Relaxed structures from a DFT study of interstitial Ag in LiNbO3 (R3c)

They can include metastable forms and reference structures, such as a clean host or a free molecule. Learned potentials proposed many of the starting structures, and made any amorphous part.

A periodic cell (AgLi16Nb16O48, charge +1), relaxed in r2SCAN with forces of up to 0.21 eV/Å left:
81
Lattice="-5.1376 -8.8986 0 -10.2753 0 0 -5.1376 -2.9662 -9.2559" pbc="T T T"
Li -10.305 -2.998 -8.842
Nb -17.99 -10.42 -8.568
Nb -12.867 -10.432 -8.568
Nb -15.421 -5.954 -8.586
Nb -10.289 -5.956 -8.595
O -9.388 -10.618 -7.695
O -17.288 -8.877 -7.711
O -12.18 -8.897 -7.7
O -14.45 -7.348 -7.699
O -9.286 -7.308 -7.71
O -11.98 -6.155 -7.741
O -6.823 -6.138 -7.692
O -14.736 -4.435 -7.678
O -6.738 -2.9 -7.695
O -14.534 -10.616 -7.637
O -9.638 -4.431 -7.648
O -11.871 -2.873 -7.643
Li -10.275 -8.927 -7.121
Li -12.84 -4.508 -6.976
Li -7.753 -4.474 -6.971
Li -15.429 -8.957 -6.944
Nb -12.912 -7.447 -6.313
Nb -7.683 -7.432 -6.305
Nb -5.156 -3.029 -6.269
Nb -10.298 -2.993 -6.19
O -8.707 -8.828 -5.47
O -11.009 -10.367 -5.412
O -13.843 -8.812 -5.377
O -16.316 -7.625 -5.374
O -11.176 -7.568 -5.445
O -13.529 -5.905 -5.43
O -8.42 -5.933 -5.378
O -11.283 -4.4 -5.355
O -6.149 -4.38 -5.364
O -8.623 -3.203 -5.368
O -16.139 -10.363 -5.34
O -13.773 -3.177 -5.345
Li -15.392 -5.985 -4.642
Li -10.289 -5.951 -4.633
Li -7.748 -1.544 -4.626
Li -2.594 -1.484 -4.628
Nb -10.302 -8.839 -4.178
Nb -7.758 -4.557 -3.958
Nb -12.798 -4.513 -3.964
Nb -15.425 -8.926 -3.926
O -9.657 -7.405 -3.057
O -4.181 -4.955 -3.125
O -9.434 -4.709 -3.062
O -7.268 -2.941 -3.085
O -4.058 -1.13 -3.077
O -11.869 -9.147 -3.043
O -6.801 -9.088 -3.022
O -14.726 -7.451 -3.009
O -11.857 -5.873 -3.04
O -6.736 -5.862 -3.03
O -12.203 -2.949 -3.034
O -9.308 -1.384 -3.035
Ag -5.105 -3.018 -2.896
Li -12.859 -7.464 -2.349
Li -7.735 -7.457 -2.34
Li -10.277 -3.007 -2.349
Li -10.281 -8.941 -1.663
Nb -10.295 -5.954 -1.614
Nb -5.159 -6.006 -1.591
Nb -7.743 -1.506 -1.618
Nb -2.557 -1.512 -1.617
O -13.553 -8.868 -0.748
O -8.508 -8.89 -0.731
O -11.219 -7.421 -0.749
O -6.163 -7.376 -0.738
O -13.742 -6.161 -0.724
O -8.623 -6.156 -0.737
O -5.834 -4.472 -0.707
O -10.99 -4.426 -0.741
O -8.711 -2.886 -0.733
O -3.53 -2.857 -0.703
O -11.163 -1.675 -0.732
O -6.036 -1.574 -0.713
Li -7.708 -4.494 -0.034
Li -2.6 -4.48 -0.026
Li -10.285 -0.023 -0.018

A periodic cell (AgLi16Nb16O48, charge +3), relaxed in r2SCAN with forces of up to 0.28 eV/Å left:
81
Lattice="-5.1376 -8.8986 0 -10.2753 0 0 -5.1376 -2.9662 -9.2559" pbc="T T T"
Li -5.17 -2.982 -9.183
Li -10.314 -2.975 -8.823
Nb -12.885 -10.427 -8.553
Nb -15.441 -5.967 -8.576
Nb -17.985 -10.421 -8.541
Nb -10.292 -5.923 -8.499
O -9.388 -10.624 -7.684
O -17.311 -8.871 -7.689
O -12.176 -8.885 -7.719
O -14.468 -7.369 -7.695
O -9.313 -7.316 -7.713
O -11.994 -6.173 -7.742
O -6.848 -6.153 -7.705
O -14.754 -4.449 -7.683
O -6.733 -2.889 -7.711
O -14.537 -10.617 -7.616
O -9.59 -4.426 -7.609
O -11.86 -2.853 -7.612
Li -10.287 -8.955 -7.155
Li -15.461 -8.967 -7.014
Li -12.859 -4.476 -6.961
Li -7.689 -4.477 -6.966
Nb -12.951 -7.453 -6.344
Nb -7.691 -7.452 -6.28
Nb -5.152 -3.028 -6.26
Nb -10.277 -2.997 -6.155
O -11.012 -10.374 -5.406
O -13.859 -8.83 -5.357
O -8.711 -8.833 -5.405
O -16.322 -7.634 -5.365
O -11.202 -7.58 -5.434
O -13.523 -5.927 -5.437
O -8.404 -5.931 -5.36
O -11.27 -4.406 -5.367
O -6.16 -4.381 -5.385
O -16.158 -10.368 -5.313
O -13.775 -3.209 -5.348
O -8.616 -3.17 -5.292
Li -15.401 -5.943 -4.689
Li -2.634 -1.545 -4.692
Li -10.289 -5.944 -4.627
Li -7.697 -1.556 -4.607
Nb -10.374 -8.828 -4.209
Nb -15.392 -8.971 -3.992
Nb -7.72 -4.566 -3.966
Nb -12.802 -4.519 -3.965
O -4.187 -4.907 -3.161
O -6.855 -9.095 -3.063
O -11.816 -5.882 -3.067
O -6.714 -5.87 -3.058
O -7 -2.944 -3.068
O -9.288 -1.413 -3.055
O -4.23 -1.367 -3.057
O -11.898 -9.15 -3.027
O -14.73 -7.472 -3.012
O -9.647 -7.49 -3.034
O -9.371 -4.71 -3.04
O -12.228 -2.958 -3.026
Li -12.809 -7.458 -2.363
Li -7.764 -7.395 -2.357
Li -10.271 -3.053 -2.351
Ag -5.13 -2.985 -2.243
Li -10.321 -8.929 -1.652
Nb -5.102 -6.112 -1.666
Nb -2.48 -1.404 -1.704
Nb -10.306 -5.961 -1.612
Nb -7.792 -1.453 -1.575
O -5.811 -4.361 -0.893
O -8.622 -6.181 -0.752
O -8.733 -2.883 -0.754
O -3.648 -2.856 -0.84
O -8.52 -8.912 -0.738
O -13.615 -8.84 -0.736
O -11.247 -7.413 -0.743
O -6.163 -7.349 -0.741
O -13.749 -6.145 -0.722
O -10.992 -4.433 -0.747
O -11.196 -1.683 -0.719
O -6.127 -1.492 -0.584
Li -7.718 -4.492 -0.133
Li -2.612 -4.48 -0.062

A periodic cell (AgLi16Nb16O48, charge +3, atomic moments summing to 1.8 μB), relaxed in r2SCAN with forces of up to 0.22 eV/Å left:
81
Lattice="-5.1376 -8.8986 0 -10.2753 0 0 -5.1376 -2.9662 -9.2559" pbc="T T T"
Li -5.136 -3.002 -9.194
Li -10.268 -3.016 -8.847
Nb -17.965 -10.439 -8.553
Nb -15.432 -5.984 -8.573
Nb -12.866 -10.43 -8.545
Nb -10.283 -5.973 -8.495
O -9.368 -10.647 -7.702
O -17.287 -8.888 -7.702
O -12.176 -8.89 -7.704
O -14.444 -7.363 -7.691
O -9.302 -7.356 -7.694
O -6.84 -6.163 -7.708
O -11.989 -6.145 -7.724
O -14.742 -4.46 -7.681
O -11.843 -2.899 -7.654
O -6.732 -2.901 -7.701
O -14.531 -10.632 -7.628
O -9.605 -4.446 -7.634
Li -10.276 -8.987 -7.136
Li -15.429 -8.969 -7.004
Li -12.851 -4.484 -6.982
Li -7.715 -4.485 -6.973
Nb -7.688 -7.464 -6.295
Nb -12.93 -7.448 -6.306
Nb -5.145 -3.052 -6.265
Nb -10.284 -2.989 -6.174
O -10.995 -10.38 -5.422
O -13.846 -8.829 -5.365
O -8.694 -8.844 -5.43
O -16.307 -7.637 -5.369
O -11.183 -7.578 -5.439
O -13.54 -5.931 -5.382
O -8.407 -5.948 -5.38
O -11.283 -4.397 -5.352
O -6.155 -4.391 -5.373
O -16.141 -10.363 -5.324
O -13.771 -3.204 -5.346
O -8.624 -3.202 -5.33
Li -15.405 -5.941 -4.652
Li -7.704 -1.567 -4.66
Li -10.282 -5.957 -4.644
Li -2.633 -1.535 -4.642
Nb -10.345 -8.858 -4.204
Nb -15.424 -8.918 -3.989
Nb -7.735 -4.59 -3.975
Nb -12.785 -4.503 -3.969
O -11.887 -9.164 -3.059
O -14.72 -7.41 -3.054
O -9.404 -4.732 -3.068
O -4.255 -4.747 -3.106
O -7.088 -2.968 -3.098
O -9.299 -1.401 -3.062
O -4.146 -1.3 -3.081
O -6.818 -9.097 -3.04
O -9.66 -7.469 -3.047
O -11.874 -5.869 -3.04
O -6.721 -5.876 -3.04
O -12.207 -2.954 -3.034
Li -12.817 -7.467 -2.357
Li -10.286 -3.068 -2.358
Li -7.763 -7.434 -2.338
Ag -5.136 -3.002 -2.261
Li -10.301 -8.922 -1.676
Nb -7.842 -1.501 -1.667
Nb -2.489 -1.443 -1.655
Nb -5.126 -6.1 -1.626
Nb -10.284 -5.974 -1.617
O -11.226 -7.434 -0.758
O -5.815 -4.456 -0.765
O -10.973 -4.439 -0.751
O -8.718 -2.904 -0.759
O -3.566 -2.873 -0.765
O -6.019 -1.632 -0.778
O -13.549 -8.89 -0.741
O -8.505 -8.903 -0.746
O -6.147 -7.387 -0.733
O -13.735 -6.184 -0.741
O -8.613 -6.183 -0.746
O -11.164 -1.681 -0.723
Li -12.861 -4.512 -0.079
Li -7.719 -4.507 -0.076

A periodic cell (AgLi16Nb16O48, charge -1), relaxed in r2SCAN with forces of up to 0.15 eV/Å left:
81
Lattice="-5.1376 -8.8986 0 -10.2753 0 0 -5.1376 -2.9662 -9.2559" pbc="T T T"
Li -10.292 -3.011 -8.847
Nb -15.416 -6.018 -8.663
Nb -17.968 -10.482 -8.645
Nb -12.868 -10.422 -8.563
Nb -10.288 -5.949 -8.59
O -9.392 -10.608 -7.686
O -17.333 -8.899 -7.674
O -12.163 -8.9 -7.684
O -14.434 -7.384 -7.7
O -9.306 -7.316 -7.715
O -11.976 -6.156 -7.725
O -6.839 -6.112 -7.69
O -6.757 -2.898 -7.695
O -14.537 -10.615 -7.633
O -14.787 -4.48 -7.616
O -9.624 -4.435 -7.637
O -11.864 -2.905 -7.637
Li -10.248 -8.942 -7.121
Li -15.452 -8.969 -6.965
Li -12.866 -4.523 -6.988
Li -7.732 -4.485 -6.957
Nb -7.627 -7.437 -6.378
Nb -5.089 -3.031 -6.353
Nb -12.928 -7.453 -6.307
Nb -10.313 -2.997 -6.184
O -11.015 -10.351 -5.411
O -13.829 -8.832 -5.364
O -8.7 -8.746 -5.4
O -16.275 -7.622 -5.388
O -11.198 -7.551 -5.427
O -13.541 -5.908 -5.42
O -8.43 -5.926 -5.386
O -8.641 -3.184 -5.368
O -16.148 -10.362 -5.337
O -11.272 -4.415 -5.34
O -6.164 -4.303 -5.298
O -13.739 -3.176 -5.343
Li -15.401 -5.953 -4.656
Li -7.738 -10.349 -4.631
Li -10.26 -5.981 -4.624
Li -7.738 -1.577 -4.624
Nb -10.315 -8.903 -4.244
Nb -7.729 -4.613 -4.033
Nb -12.803 -4.507 -3.957
Nb -15.426 -8.909 -3.924
O -4.19 -4.917 -3.114
O -9.447 -4.69 -3.064
O -4.05 -1.144 -3.068
O -11.889 -9.12 -3.007
O -6.802 -9.079 -3.021
O -14.715 -7.438 -3.01
O -9.68 -7.409 -3.009
O -11.89 -5.876 -3.034
O -6.721 -5.894 -3.031
O -7.339 -2.966 -3.034
O -12.2 -2.949 -3.027
O -9.336 -1.371 -3.027
Ag -5.17 -2.994 -2.938
Li -7.757 -7.466 -2.363
Li -12.85 -7.473 -2.325
Li -10.254 -3.018 -2.347
Li -10.3 -8.872 -1.695
Nb -10.228 -5.962 -1.7
Nb -7.683 -1.513 -1.681
Nb -5.172 -5.999 -1.593
Nb -2.579 -1.515 -1.616
O -13.567 -8.863 -0.743
O -8.514 -8.887 -0.723
O -11.222 -7.369 -0.687
O -6.15 -7.381 -0.725
O -8.585 -6.154 -0.733
O -13.757 -6.148 -0.729
O -5.851 -4.468 -0.705
O -10.991 -4.427 -0.745
O -3.529 -2.872 -0.698
O -8.702 -2.817 -0.657
O -11.179 -1.66 -0.741
O -5.998 -1.565 -0.699
Li -12.851 -4.511 -0.029
Li -7.716 -4.472 -0.03
Li -10.265 -0.049 -0.026

A periodic cell (AgLi16Nb16O48, atomic moments summing to 0.9 μB), relaxed in r2SCAN with forces of up to 0.18 eV/Å left:
81
Lattice="-5.1376 -8.8986 0 -10.2753 0 0 -5.1376 -2.9662 -9.2559" pbc="T T T"
Li -10.297 -3.007 -8.846
Nb -17.975 -10.458 -8.615
Nb -12.867 -10.425 -8.563
Nb -15.419 -6.004 -8.641
Nb -10.287 -5.951 -8.591
O -9.387 -10.607 -7.687
O -17.314 -8.888 -7.694
O -12.17 -8.898 -7.689
O -14.44 -7.367 -7.696
O -9.296 -7.311 -7.713
O -11.976 -6.158 -7.731
O -6.832 -6.114 -7.685
O -6.747 -2.897 -7.696
O -14.536 -10.618 -7.635
O -14.769 -4.463 -7.643
O -9.631 -4.434 -7.639
O -11.869 -2.89 -7.637
Li -10.259 -8.93 -7.13
Li -15.441 -8.966 -6.956
Li -12.854 -4.52 -6.984
Li -7.742 -4.475 -6.966
Nb -7.644 -7.433 -6.354
Nb -12.921 -7.45 -6.306
Nb -5.106 -3.039 -6.33
Nb -10.306 -2.995 -6.184
O -11.01 -10.361 -5.406
O -13.836 -8.822 -5.368
O -8.699 -8.775 -5.426
O -16.293 -7.622 -5.382
O -11.189 -7.56 -5.431
O -13.537 -5.904 -5.424
O -8.424 -5.933 -5.377
O -8.634 -3.192 -5.367
O -16.142 -10.361 -5.337
O -11.278 -4.409 -5.346
O -6.161 -4.328 -5.321
O -13.754 -3.175 -5.344
Li -15.396 -5.964 -4.651
Li -7.731 -10.36 -4.628
Li -10.277 -5.973 -4.628
Li -7.747 -1.566 -4.628
Nb -10.312 -8.896 -4.229
Nb -7.738 -4.596 -4.008
Nb -12.801 -4.509 -3.957
Nb -15.423 -8.914 -3.923
O -4.188 -4.928 -3.117
O -9.443 -4.694 -3.062
O -4.052 -1.139 -3.072
O -11.884 -9.129 -3.012
O -6.8 -9.085 -3.021
O -14.72 -7.439 -3.01
O -9.678 -7.41 -3.025
O -11.881 -5.873 -3.034
O -6.729 -5.881 -3.031
O -7.316 -2.959 -3.05
O -12.202 -2.949 -3.029
O -9.323 -1.372 -3.028
Ag -5.15 -3.002 -2.919
Li -7.751 -7.466 -2.356
Li -10.263 -3.009 -2.353
Li -12.853 -7.468 -2.331
Li -10.293 -8.896 -1.687
Nb -10.246 -5.965 -1.676
Nb -7.699 -1.507 -1.661
Nb -5.167 -6 -1.593
Nb -2.572 -1.513 -1.614
O -13.561 -8.869 -0.737
O -8.511 -8.889 -0.726
O -11.227 -7.389 -0.713
O -6.158 -7.376 -0.731
O -13.754 -6.156 -0.725
O -8.601 -6.155 -0.732
O -5.844 -4.468 -0.707
O -10.987 -4.432 -0.738
O -3.532 -2.867 -0.702
O -8.704 -2.842 -0.687
O -11.174 -1.67 -0.738
O -6.013 -1.565 -0.701
Li -12.864 -4.504 -0.034
Li -7.712 -4.48 -0.031
Li -10.276 -0.04 -0.032

A periodic cell (AgLi16Nb16O48, charge +2, atomic moments summing to 0.9 μB), relaxed in r2SCAN with forces of up to 0.24 eV/Å left:
81
Lattice="-5.1376 -8.8986 0 -10.2753 0 0 -5.1376 -2.9662 -9.2559" pbc="T T T"
Li -5.157 -2.985 -9.212
Li -10.315 -3.001 -8.833
Nb -17.988 -10.419 -8.555
Nb -12.88 -10.432 -8.561
Nb -15.426 -5.965 -8.578
Nb -10.292 -5.942 -8.538
O -9.389 -10.623 -7.689
O -17.299 -8.874 -7.703
O -12.181 -8.895 -7.711
O -14.46 -7.363 -7.697
O -9.301 -7.316 -7.708
O -11.989 -6.167 -7.738
O -6.834 -6.147 -7.701
O -14.744 -4.445 -7.676
O -6.737 -2.896 -7.703
O -14.541 -10.62 -7.631
O -9.618 -4.432 -7.627
O -11.871 -2.865 -7.629
Li -10.283 -8.944 -7.14
Li -15.448 -8.963 -6.983
Li -12.846 -4.495 -6.968
Li -7.722 -4.477 -6.968
Nb -12.933 -7.458 -6.323
Nb -7.689 -7.439 -6.291
Nb -5.153 -3.029 -6.259
Nb -10.296 -2.99 -6.172
O -11.014 -10.378 -5.399
O -13.858 -8.822 -5.364
O -8.711 -8.83 -5.441
O -16.325 -7.628 -5.364
O -11.19 -7.578 -5.442
O -13.53 -5.92 -5.433
O -8.414 -5.931 -5.375
O -11.282 -4.403 -5.365
O -6.155 -4.378 -5.369
O -16.157 -10.365 -5.327
O -13.782 -3.194 -5.333
O -8.626 -3.187 -5.336
Li -15.401 -5.959 -4.66
Li -2.627 -1.516 -4.657
Li -10.293 -5.948 -4.638
Li -7.725 -1.556 -4.612
Nb -10.336 -8.841 -4.194
Nb -15.42 -8.942 -3.953
Nb -7.74 -4.551 -3.964
Nb -12.801 -4.521 -3.965
O -11.838 -5.885 -3.058
O -4.188 -4.914 -3.144
O -9.406 -4.713 -3.056
O -7.139 -2.933 -3.094
O -4.148 -1.268 -3.089
O -11.884 -9.149 -3.033
O -6.836 -9.101 -3.041
O -14.736 -7.456 -3.013
O -9.648 -7.456 -3.046
O -6.726 -5.858 -3.044
O -12.221 -2.964 -3.022
O -9.306 -1.397 -3.045
Li -12.836 -7.462 -2.358
Li -7.752 -7.423 -2.356
Ag -5.123 -3.003 -2.39
Li -10.27 -3.035 -2.347
Li -10.3 -8.928 -1.658
Nb -2.512 -1.46 -1.652
Nb -5.141 -6.059 -1.62
Nb -10.301 -5.958 -1.617
Nb -7.776 -1.476 -1.601
O -5.829 -4.427 -0.791
O -3.581 -2.851 -0.765
O -13.589 -8.855 -0.744
O -8.519 -8.902 -0.739
O -11.238 -7.415 -0.75
O -6.164 -7.373 -0.741
O -13.75 -6.152 -0.724
O -8.623 -6.172 -0.749
O -10.987 -4.43 -0.746
O -8.719 -2.889 -0.746
O -11.172 -1.675 -0.723
O -6.09 -1.524 -0.638
Li -7.712 -4.498 -0.086
Li -12.876 -4.478 -0.047

A periodic cell (AgLi16Nb16O48, charge +5), relaxed in r2SCAN with forces of up to 0.29 eV/Å left:
81
Lattice="-5.1376 -8.8986 0 -10.2753 0 0 -5.1376 -2.9662 -9.2559" pbc="T T T"
Li -5.14 -3.001 -9.151
Li -10.233 -2.982 -8.838
Nb -15.471 -5.98 -8.564
Nb -17.953 -10.447 -8.539
Nb -12.868 -10.399 -8.534
Nb -10.285 -5.962 -8.411
O -9.358 -10.657 -7.706
O -17.302 -8.884 -7.682
O -12.189 -8.846 -7.71
O -9.337 -7.379 -7.667
O -14.462 -7.348 -7.671
O -6.881 -6.173 -7.719
O -12.008 -6.103 -7.699
O -14.77 -4.455 -7.687
O -6.727 -2.873 -7.71
O -14.523 -10.617 -7.595
O -9.582 -4.438 -7.605
O -11.814 -2.896 -7.647
Li -15.441 -8.956 -7.071
Li -10.309 -9.033 -7.148
Li -7.669 -4.475 -6.987
Li -12.882 -4.427 -6.979
Nb -7.717 -7.495 -6.291
Nb -12.966 -7.403 -6.315
Nb -5.15 -3.046 -6.269
Nb -10.255 -2.965 -6.157
O -10.991 -10.351 -5.451
O -13.855 -8.812 -5.351
O -8.693 -8.849 -5.37
O -16.319 -7.627 -5.361
O -11.208 -7.55 -5.423
O -8.404 -5.953 -5.357
O -6.18 -4.378 -5.395
O -13.768 -3.215 -5.368
O -16.151 -10.349 -5.307
O -13.569 -5.918 -5.333
O -11.277 -4.371 -5.328
O -8.617 -3.167 -5.267
Li -5.169 -5.906 -4.681
Li -2.645 -1.562 -4.707
Li -7.674 -1.545 -4.694
Li -10.29 -5.944 -4.616
Nb -10.414 -8.83 -4.227
Nb -15.421 -8.893 -4.057
Nb -7.735 -4.619 -3.993
Nb -12.76 -4.464 -3.983
O -11.922 -9.168 -3.073
O -14.709 -7.374 -3.07
O -6.696 -5.864 -3.053
O -9.381 -4.735 -3.053
O -9.321 -1.407 -3.074
O -6.84 -9.06 -3.045
O -9.676 -7.5 -3.034
O -11.891 -5.841 -3.031
O -4.307 -4.583 -3.043
O -6.943 -2.977 -3.048
O -12.224 -2.925 -3.032
O -4.248 -1.414 -3.018
Li -12.783 -7.464 -2.365
Li -7.794 -7.372 -2.359
Li -10.316 -3.102 -2.347
Ag -5.145 -2.993 -2.123
Li -10.313 -8.904 -1.679
Nb -5.089 -6.147 -1.655
Nb -7.929 -1.501 -1.708
Nb -2.457 -1.356 -1.702
Nb -10.294 -5.974 -1.606
O -11.229 -7.438 -0.751
O -5.81 -4.377 -0.827
O -8.742 -2.902 -0.763
O -3.642 -2.885 -0.818
O -5.991 -1.691 -0.838
O -13.523 -8.903 -0.727
O -8.517 -8.905 -0.726
O -6.142 -7.348 -0.719
O -13.732 -6.184 -0.735
O -8.616 -6.186 -0.75
O -10.978 -4.439 -0.746
O -11.198 -1.686 -0.714
Li -12.855 -4.523 -0.096
Li -7.754 -4.494 -0.114

A periodic cell (AgLi16Nb16O48, charge +4, atomic moments summing to 0.9 μB), relaxed in r2SCAN with forces of up to 0.30 eV/Å left:
81
Lattice="-5.1376 -8.8986 0 -10.2753 0 0 -5.1376 -2.9662 -9.2559" pbc="T T T"
Li -5.157 -2.99 -9.168
Li -10.287 -2.999 -8.842
Nb -15.455 -5.974 -8.568
Nb -17.967 -10.431 -8.536
Nb -12.878 -10.414 -8.543
Nb -10.287 -5.947 -8.456
O -9.373 -10.639 -7.692
O -17.303 -8.88 -7.682
O -12.183 -8.869 -7.713
O -14.464 -7.357 -7.687
O -9.318 -7.351 -7.697
O -6.864 -6.163 -7.709
O -12 -6.141 -7.725
O -14.761 -4.454 -7.682
O -6.732 -2.881 -7.709
O -14.536 -10.623 -7.612
O -9.588 -4.437 -7.606
O -11.841 -2.885 -7.641
Li -10.294 -8.989 -7.147
Li -15.448 -8.964 -7.031
Li -12.87 -4.462 -6.963
Li -7.684 -4.475 -6.97
Nb -7.697 -7.468 -6.281
Nb -12.959 -7.43 -6.33
Nb -5.152 -3.037 -6.263
Nb -10.268 -2.983 -6.161
O -11.004 -10.365 -5.423
O -13.859 -8.821 -5.358
O -8.703 -8.84 -5.392
O -16.32 -7.629 -5.358
O -11.203 -7.568 -5.433
O -13.541 -5.922 -5.386
O -8.408 -5.941 -5.36
O -11.281 -4.386 -5.35
O -6.171 -4.379 -5.386
O -13.774 -3.207 -5.353
O -16.151 -10.355 -5.316
O -8.621 -3.173 -5.284
Li -15.415 -5.917 -4.672
Li -2.636 -1.547 -4.697
Li -10.296 -5.941 -4.624
Li -7.685 -1.557 -4.637
Nb -10.388 -8.829 -4.219
Nb -15.407 -8.934 -4.024
Nb -7.729 -4.594 -3.976
Nb -12.784 -4.488 -3.969
O -6.843 -9.083 -3.055
O -14.715 -7.416 -3.051
O -11.856 -5.861 -3.052
O -6.713 -5.871 -3.051
O -4.255 -4.742 -3.108
O -6.979 -2.96 -3.063
O -9.293 -1.405 -3.067
O -11.908 -9.156 -3.05
O -9.662 -7.491 -3.035
O -9.381 -4.719 -3.047
O -12.22 -2.941 -3.031
O -4.234 -1.385 -3.038
Li -12.799 -7.46 -2.366
Li -7.779 -7.39 -2.356
Li -10.281 -3.069 -2.348
Ag -5.141 -2.986 -2.184
Li -10.313 -8.911 -1.671
Nb -5.096 -6.133 -1.661
Nb -2.471 -1.384 -1.697
Nb -10.299 -5.966 -1.608
Nb -7.861 -1.473 -1.642
O -5.81 -4.372 -0.86
O -11.244 -7.422 -0.751
O -8.738 -2.888 -0.761
O -3.64 -2.872 -0.829
O -13.576 -8.872 -0.73
O -8.517 -8.907 -0.736
O -6.154 -7.353 -0.732
O -13.743 -6.167 -0.727
O -8.622 -6.182 -0.749
O -10.986 -4.435 -0.746
O -11.194 -1.683 -0.717
O -6.05 -1.585 -0.717
Li -12.873 -4.503 -0.069
Li -7.733 -4.491 -0.123

A periodic cell (AgLi16Nb16O48, charge +1), relaxed in r2SCAN with forces of up to 0.27 eV/Å left:
81
Lattice="-5.1376 -8.8986 0 -10.2753 0 0 -5.1376 -2.9662 -9.2559" pbc="T T T"
Li -10.357 -11.82 -9.244
Li -7.748 -7.408 -9.25
Nb -15.39 -5.951 -8.809
Nb -12.952 -10.305 -8.587
Nb -10.397 -5.959 -8.58
Nb -18.029 -10.389 -8.547
O -14.59 -10.557 -7.657
O -9.418 -10.584 -7.653
O -12.242 -8.784 -7.693
O -9.335 -7.273 -7.661
O -14.474 -7.243 -7.676
O -6.711 -6.371 -7.718
O -12.046 -6.106 -7.666
O -14.874 -4.475 -7.655
O -9.898 -4.334 -7.747
O -11.955 -2.855 -7.65
O -6.654 -2.638 -7.716
O -17.343 -8.91 -7.622
Ag -7.76 -4.484 -7.397
Li -15.467 -8.88 -6.958
Li -10.335 -8.911 -6.969
Li -12.917 -4.45 -6.97
Li -15.485 -5.942 -6.289
Nb -12.909 -7.421 -6.244
Nb -7.788 -7.434 -6.244
Nb -5.189 -2.952 -6.235
Nb -10.381 -2.944 -6.224
O -16.189 -10.298 -5.36
O -13.915 -8.776 -5.373
O -8.769 -8.82 -5.373
O -11.234 -7.593 -5.358
O -13.697 -5.887 -5.372
O -11.355 -4.337 -5.359
O -13.794 -3.141 -5.362
O -11.043 -10.343 -5.345
O -16.336 -7.504 -5.35
O -8.471 -5.952 -5.292
O -6.082 -4.421 -5.33
O -8.705 -3.146 -5.333
Li -7.796 -1.496 -4.652
Li -7.764 -10.385 -4.645
Li -10.35 -5.925 -4.63
Li -5.215 -5.929 -4.209
Nb -10.325 -8.896 -3.958
Nb -15.49 -8.878 -3.933
Nb -7.765 -4.455 -3.946
Nb -12.918 -4.444 -3.937
O -12.024 -9.073 -3.067
O -6.895 -9.07 -3.073
O -9.648 -7.377 -3.05
O -11.921 -5.833 -3.088
O -9.44 -4.654 -3.07
O -12.242 -2.912 -3.057
O -7.089 -2.906 -3.096
O -9.364 -1.352 -3.072
O -14.803 -7.355 -3.005
O -6.766 -5.789 -3.009
O -4.297 -4.64 -3.006
O -4.224 -1.366 -3.042
Li -10.336 -2.981 -2.495
Li -12.921 -7.4 -2.322
Li -7.745 -7.401 -2.337
Li -5.232 -2.976 -2.34
Nb -10.36 -5.968 -1.664
Nb -7.749 -1.428 -1.683
Nb -5.194 -5.932 -1.553
Nb -2.673 -1.468 -1.635
O -11.345 -7.318 -0.759
O -11.056 -4.403 -0.828
O -8.728 -2.896 -0.824
O -6.112 -1.686 -0.783
O -11.235 -1.634 -0.765
O -13.612 -8.865 -0.736
O -8.468 -8.835 -0.728
O -6.216 -7.287 -0.749
O -13.796 -6.097 -0.691
O -8.688 -6.087 -0.74
O -5.916 -4.381 -0.722
O -3.618 -2.835 -0.717
Li -7.762 -4.451 -0.003
Li -5.229 -0.029 -0.009
